formula; space group; system; theory; remark; result; experiment
polar orthorhombic HfO2; Pca2_1; hafnium monovacancy, net spin moment: 0 μB for charge -2, 1 μB for charge -3, metastable defect configuration for charge -2; DD-r2SCAN + one-dimensional multiphonon theory with HSE06 coupling; "a lower electronic state was found; one charge is never the lowest (negative U); one vibration describes it poorly; other routes probably dominate; such values missed their lab check badly, and real capture can be far faster"; hole capture cross section by direct multiphonon emission at 300 K for the defect in charge state -3 1.6e-16 cm²; -
ZrC; Fm-3m; cleavage on the (110) plane, with a stepped cut in a cell of 4.71 × 6.66 Å; RPBE on rescaled r2SCAN geometries; not checked against measurements; Griffith work of fracture after relaxation (both fracture surfaces together, lowest-energy structure identified by r2SCAN) 4.39 J/m2; -
β-Si3N4(0001) slab terminated by 6.0 NH2 and 6.0 NH per square nanometer of surface; -; reacted CO (turned into CH2NO (with NH2 from the slab, on Si)), 0.67 nm⁻² coverage; r2SCAN on r2SCAN+rVV10 geometries; other products may be lower; vacuum level with the adsorbate relative to that of the adsorbate-free surface 0.25 eV; -
dissociation of adsorbed CH2CCHC into adsorbed CHCCHC and H on Co(0001); -; -; harmonic transition-state theory on optB88-vdW//rev-vdW-DF2; the same calculation in rev-vdW-DF2 missed its lab check on barriers; "200 °C forward rate constant, log10(k/s⁻¹) 8.5; 300 °C forward rate constant, log10(k/s⁻¹) 9.3; 400 °C forward rate constant, log10(k/s⁻¹) 9.9; log10 of the site-normalized backward rate constant in s⁻¹ at unit coverages, 300 °C 5.6"; -
interstitial hydrogen near the interface of a HfO2/SiO2 stack on Si0.5Ge0.5(001) strained to the Si lattice; -; 6.7 Å into the Si0.5Ge0.5 from interface 1, the upper (001) face of Si0.5Ge0.5 against SiO2, bonded to 1 Ge + 1 Si at charge +1, bonded to 1 Si at charge -1; HSE06; "one site in one model; one charge is only metastable; this method missed its lab check; includes rebonding"; configuration coordinate displacement ΔQ for the 0/-1 transition 6.4 amu^½ Å; -
an isolated pair of neutral Ca and W atoms; -; lowest electronic state found, head-on collision, by centre-of-mass energy; scalar-relativistic Hartree-Fock; not checked against measurements; "internuclear separation at closest approach for E = 300 eV 0.848 Å; internuclear separation at closest approach for E = 1000 eV 0.613 Å; internuclear separation at closest approach for E = 3000 eV 0.4353 Å"; -
two-atom system of uncharged F and Sr in free space; -; most stable electronic state found; scalar-relativistic r2SCAN; -; "energy of the highest occupied orbital at an internuclear distance of 0.45 Å -4.55 eV; energy of the highest occupied orbital at an internuclear distance of 0.5 Å -4.29 eV; energy of the highest occupied orbital at an internuclear distance of 0.6 Å -3.29 eV; energy of the highest occupied orbital at an internuclear distance of 0.7 Å -1.86 eV; energy of the highest occupied orbital at an internuclear distance of 0.8 Å -2.42 eV; energy of the highest occupied orbital at an internuclear distance of 0.9 Å -2.42 eV"; -
a-SiO2 (4.1 OH/nm²); -; "band of the rock of CH3 bonded to C (mixed with the C-C stretch of CH2 bonded to C and Si; wag of CH2 bonded to C and Si; the higher in wavenumber of 2 such; one mode per cell) at the reacting site after the step O-H* + Si(nPr)Cl3 → O-Si(nPr)Cl2* + HCl, cell covering 1.5 square nanometres"; PBEsol; "not checked against measurements; one small patch, and a learned potential made the glass; the product may have lower forms"; surface-normal component of the infrared intensity per cell 2.8 km/mol; -
OH-terminated amorphous InGaZnO4 (6.9 OH nm⁻²); -; intact adsorbed trisilylamine, 0.86 nm⁻² coverage; r2SCAN on r2SCAN+rVV10 geometries; "one small patch, and a learned potential made the glass; the surface is metastable, as it has a lower form; at best metastable, as a reacted form is lower"; vacuum level with the adsorbate relative to that of the adsorbate-free surface 0.13 eV; -
amorphous In-Ga-Zn-O (In:Ga:Zn = 1:1:4); -; "In atom (bonded to 4 O; to 5 O without the defect; 1.59 Å from the defect) at an O vacancy holding one H (charge -1; as H on metal; the missing O was bonded to 1 In, 1 Ga and 2 Zn; nearest metals Zn at 1.6 Å, In at 1.6 Å, Zn at 2.1 Å, Zn at 2.4 Å and Ga at 2.9 Å)"; HSE06 on r2SCAN geometries; "such values missed their lab check, which had only other elements; a learned potential made the glass; it may ionize in a larger cell; metals trap two of the electrons, and in HSE06 such forms are almost never as stable as charge +1; the sign means little, as η is near 1"; C_Q(¹¹⁵In) 220 MHz; -
rutile SnO2; P42/mnm; Fe on Sn's site, charge +1, spin 3/2, about D2h symmetry, nucleus: Sn with 6 O at 2.05 to 2.12 Å, 3.69 Å from the atom with the most spin, mean of 4 alike; r2SCAN on HSE06 geometries; "the ground state is unsure; the isotropic part lacks core polarization"; "a_iso(¹¹⁹Sn) -5.41 MHz; ¹¹⁹Sn dipolar hyperfine coupling T (A∥ = a_iso + 2T) -0.56 MHz"; -
solid Mo(C12H21N2)2(NtBu)O (C12H21N2 has SMILES Cc1c(C(C)(C)C)n[n-]c1C(C)(C)C); -; molecular crystal, space group P-1, 4 formula units per primitive cell; rev-vdW-DF2; "this method missed its lab check on differences between like compounds; this functional's sublimation energies depend on the pseudopotentials"; "ΔE_sub (static, no vibrations) 165.2 kJ/mol; ΔH_sub(298 K) estimated as ΔE_static − 2RT 160.2 kJ/mol; negative of the intermolecular lattice energy 174.2 kJ/mol; negative of the intramolecular strain energy in the crystal -9.0 kJ/mol"; -
SiHBr adsorbed on C49 TiSi2(021) with Si termination (a < c < b setting); -; -; rev-vdW-DF2; some starts fell apart, so it may be short-lived; "net atoms-in-molecules (AIM) charge of the adsorbate -0.06 e; ΔΦ (after minus before adsorption) at one adsorbate per 1.36 nm² 0.03 eV; top harmonic vibrational frequency of the adsorbed species 2108 cm-1"; -
(110)-oriented silicon in which every top surface atom carries one H atom; -; etch step (*Si)(*SiH)2SiH + CF2(g) → (*Si)(*SiH)SiH-CF2-*SiH (CF2 inserting into the Si-Si chain bond), computational cell spanning 1.25 nm² in the surface plane; HSE06-D3(BJ)//r2SCAN+rVV10; not checked against measurements; "adsorption energy E_ads before reaction (negative = exothermic) -0.13 eV; ΔE (separated reactants → product) -1.50 eV"; -
electron-impact ion-pair formation from gas-phase Co(CO)(NO)(N2) producing Co(CO)(NO)⁻ and N2⁺; -; -; B2GP-PLYP-D3(BJ)//ωB97X-D3(BJ); not checked against measurements; thermodynamic energy threshold E_thr at 0 K 14.88 eV; -
Co(CO)3(NO)/purge/AlH3(N(CH3)3)/purge sequence for thermal CoAl ALD on Al/Co-terminated CoAl(110); -; doses: 10 Pa for 2 s then 100 Pa for 10 s, with 5 s purges; a mean-field microkinetic model on RPBE//rev-vdW-DF2 (worse than guessing on published processes); "this model missed its lab check; growth from the precursor alone may be false; the model has no sink for the precursor's carbon, so any that stays limits growth; saturation is unsure, as dense layers rebuild the surface; the cycles deposit an excess of the co-reactant's metal, off the film's composition, with solid Al2O3 favoured; the co-reactant alone keeps depositing its own metal"; "net Al growth per cycle at 300 °C 1.6e+06 atoms/nm²; net Co growth per cycle at 300 °C 0.48 atoms/nm²"; -
monoclinic ZrO2; P2_1/c; osmium atom occupying a zirconium lattice site, total magnetic moment 3 μB for q = +1 and 2 μB for q = 0; r²SCAN; -; "configuration coordinate displacement ΔQ for the +1/0 transition 1.33 amu^½ Å; largest shift in atomic position between the relaxed +1 and 0 charge states 0.13 Å"; -
[Ni(C6H4N3)(H2O)5]+ in water; -; "octahedral, triplet, ligand bound by 1 ring N; ligand, in any protonation state: benzotriazole"; B3LYP-D4/C-PCM with no outer waters; -; "O–H bond length for the most positively charged H 0.971 Å; ZPVE 579.3 kJ/mol; CN of Ni 6"; -
calcium-doped wurtzite ZnO (33.3% of cation sites); -; stress-free, single Zn32Ca16O48 special quasirandom structure, collective polarization reversal through the hexagonal-BN-like intermediate; HSE06 on r2SCAN+rVV10 geometries; not checked against measurements; polarisation switching barrier 70.0 meV per formula unit; -
the gas-phase protolysis Ir(acac)(CO)2 + HCOOH → Ir(HCOO)(CO)2 + Hacac; -; Hacac: acetylacetone (enol), acac: acetylacetonate; PBE0-D3(BJ)//ωB97X-D3(BJ); "the same calculation in ωB97M-V missed its lab check on activation energies; the saddle lies below the separated products; a lower saddle may exist"; ΔH‡ (298 K, singlet path, vs. separated reactants) 26.1 kJ/mol; -
an N vacancy near the interface of Si3N4 on the polar faces of GaN; -; 1.4 Å into the GaN from interface 1, the Ga face, (0001), of GaN against Si3N4, at a site bonded to 4 Ga; TASK; "one site in one model; the same calculation in HSE06 missed its lab check"; "trap energy ET − EV for the +1/0 transition, with respect to the GaN valence band 2.60 eV; trap energy ET − EV for the 0/-1 transition, with respect to the GaN valence band 2.79 eV"; -
clean Mo(110); -; "reaction SiH3(NiPr2) → SiH2(NiPr2)* + H* (SiH3(NiPr2) = (diisopropylamino)silane) at a full inhibitor layer of butanethiol (bound by BuSH → C4H9S* + ½ H2; 5.9 per nm²), surface cell area 1.54 nm², p = 10 Pa"; transition-state theory on rev-vdW-DF2//r2SCAN+rVV10; "not checked against measurements; from a constrained structure, not a true saddle; the final products' energy is unknown; the inhibitors move aside, over an unknown barrier; the top may be a constrained point on the way into the layer; with estimated vibrations"; "log10 of the site-normalized net reaction rate in s⁻¹ at 150 °C, with competing channels neglected -42.5; log10 of the site-normalized net reaction rate in s⁻¹ at 250 °C, with competing channels neglected -34.7; log10 of the site-normalized net reaction rate in s⁻¹ at 350 °C, with competing channels neglected -29.4"; -
TaSi2; P6_222; -; PBEsol + defect scattering theory; not checked against measurements; dilute-limit residual resistivity increase per at.% of excess Si, off-stoichiometry accommodated by vacancies on the Ta sublattice 102 micro-ohm cm; -
theta-Al2O3; -; oxygen monovacancy, charge +1, spin 1/2, on the O site with 3 Al at a mean 1.83 Å, about Cs symmetry, nucleus: O with 3 Al at 1.76 to 1.84 Å, 3.42 Å from the atom with the most spin, mean of 2 alike; DD-PBE0 on HSE06 geometries; this charge is never the stable one; "isotropic hyperfine parameter a for ¹⁷O -15.9 MHz; A_dip(¹⁷O) (A∥ = A_iso + 2A_dip) -2.79 MHz; ¹⁷O quadrupolar coupling constant CQ 4.28 MHz; local spin population from Voronoi analysis 0.025 electrons"; -
Rh; Fm-3m; free-standing 0.66 nm thick (111) film, 3 atomic planes, ordered array of 8 H adatoms per nm² on the upper surface, at 300 K, current flow in the [10-1] direction; RPBE on rescaled r2SCAN geometries; "not checked against measurements; functionals differ widely on its moments"; "ballistic Landauer conductance per unit width at μ − EF = -0.2 eV 16.7 G₀/nm; ballistic Landauer conductance per unit width at μ − EF = -0.1 eV 15.9 G₀/nm; ballistic Landauer conductance per unit width at μ − EF = +0.1 eV 15.4 G₀/nm; ballistic Landauer conductance per unit width at μ − EF = +0.2 eV 14.7 G₀/nm"; -
F atom loss from gaseous NbF2 to form NbF; -; -; PBE0-D3(BJ)//ωB97X-D3(BJ); not checked against measurements; bond dissociation energy at 0 K 6.45 eV; -
layer of SiO2 on top of Si3N4; -; "N atom (bonded to 4 Si at 1.74 to 2.02 Å; 2.4 Å from the defect's centre; 6.1 Å into the amorphous Si3N4 from the interface) at an N vacancy (charge -3; 4.6 Å into the amorphous Si3N4 from the interface) in a stack"; HSE06 ΔSCF; "atoms' shifts narrowly missed their lab check; one small model of the interface; atoms move off their sites"; N 1s core-level shift (CLS) referenced to the same atom in the defect-free cell -0.95 eV; -
amorphous SiO2 with an amorphous Al2O3 overlayer; -; "O atom (bonded to 1 Si at 1.60 Å and 1 Al at 1.71 Å with an angle of 119°; 3.6 Å from the defect's centre; 1.1 Å into the amorphous SiO2 from the interface) at interstitial H (charge -1; 1.5 Å into the amorphous Al2O3 from the interface) in a stack"; HSE06; one small model of the interface; ground-state intrinsic atomic orbital (IAO) charge on the oxygen atom -0.93 e; -
an isolated pair of neutral B and Ca atoms; -; lowest electronic state found, spin-unrestricted; scalar-relativistic r2SCAN; -; "expectation value of the total spin-squared operator S² at r = 1.4 Å 0.77; expectation value of the total spin-squared operator S² at r = 1.5 Å 0.77; expectation value of the total spin-squared operator S² at r = 1.6 Å 0.77; expectation value of the total spin-squared operator S² at r = 1.8 Å 3.75; expectation value of the total spin-squared operator S² at r = 2 Å 3.76; expectation value of the total spin-squared operator S² at r = 2.2 Å 3.77"; -
Mg-Zr co-doped wurtzite AlN with 16.7% Mg and 16.7% Zr on the cation sites; -; (0001) film, +2% biaxial strain, one Al32Mg8Zr8N48 SQS, single-domain; r2SCAN+rVV10; this method missed its lab check; piezoelectric strain coefficient d33,f of a clamped thin film, normal to the film plane 16.48 pm/V; -
ZrNiAl-type HfRuP; -; -; r²SCAN; -; "lattice constant a 6.397 Å; c 3.780 Å"; a = 6.414, c = 3.753 Å (powder X-ray diffraction)
Si–Ge bond oxidation by aqueous HO2⁻ in the Si(OSiH3)2(GeH3)-GeH3 cluster model of native-oxide-covered SiGe; -; with 3 extra water molecules treated explicitly, 1 mol L⁻¹ etchant, oxidation via a multistep mechanism; ωB97M-V/C-PCM//B3LYP-D4; "this method missed its lab check; no saddle was found, so a constrained structure stands in for it"; ΔG‡(TS1) vs. separated reactants (Si–O formation, 25 °C) 37.3 kJ/mol; -